Computed values

Formula & Symmetry & Functional & Mean atomic volume [Å³/atom] & measured \\
\hline
AlNi2P & P2_1/c, No. 14 & r²SCAN & 12.2 & - \\
GeO2 & Pbcn, No. 60 & r²SCAN & 9.2 & GeO2 (P42/mnm): volume = 9.21 Å³/atom (diffraction) \\
InKB2N2 & P31m, No. 157 & r²SCAN & 21.1 & - \\
MnHfGe & Pnma, No. 62 & r²SCAN & 16.5 & - \\
Sn7Co16Fe8B & Fm-3m, No. 225 & GGA-PBEsol & 12.4 & - \\
MoLaN3 & C2/c, No. 15 & r²SCAN & 16.3 & - \\
MgLi2SiTe2Se2 & Pmn2_1, No. 31 & r2SCAN+rVV10 & 26.4 & - \\
Pd7Co3Mn2 & P-3m1, No. 164 & r²SCAN & 14.1 & - \\
Zr7C4O2N2 & P-3m1, No. 164 & r²SCAN & 13.2 & - \\
Sc3Se4 & I4/mmm, No. 139 & r²SCAN & 22.5 & - \\
Cd2Bi3Gd3TeO13 & C2/m, No. 12 & r²SCAN & 17.7 & - \\
Pb8Li6NaCl24 & C2, No. 5 & HSEsol & 27.4 & - \\
BiAg17 & C2/m, No. 12 & r²SCAN & 18.2 & - \\
AlInMgSiO6 & R3, No. 146 & r²SCAN & 9.3 & - \\
V4Li2O11 & C2/m, No. 12 & r2SCAN+U+rVV10 & 15.5 & - \\
MoCrO6 & P2_1/m, No. 11 & r2SCAN+U+rVV10 & 11.9 & - \\
Y2(CN2)NCl & Cmmm & r²SCAN & 15.7 & - \\
Pd13MgCa2Si2 & P4mm, No. 99 & r²SCAN & 16.1 & - \\
Pt2MgTe2 & R-3m, No. 166 & r²SCAN & 21.7 & - \\
W4GeP3 & Pm, No. 6 & SCAN & 14.7 & - \\
AlFeNa2O4 & C222_1, No. 20 & r2SCAN+U & 13.2 & - \\
β-Ca2SiO4 & - & r²SCAN & 12.2 & volume = 12.32 Å³/atom (diffraction) \\
VHfO3 & R-3, No. 148 & r²SCAN & 11.7 & - \\
Cu3Hf8Y2Ca3SrTe6 & I4/mmm, No. 139 & r²SCAN & 25.6 & - \\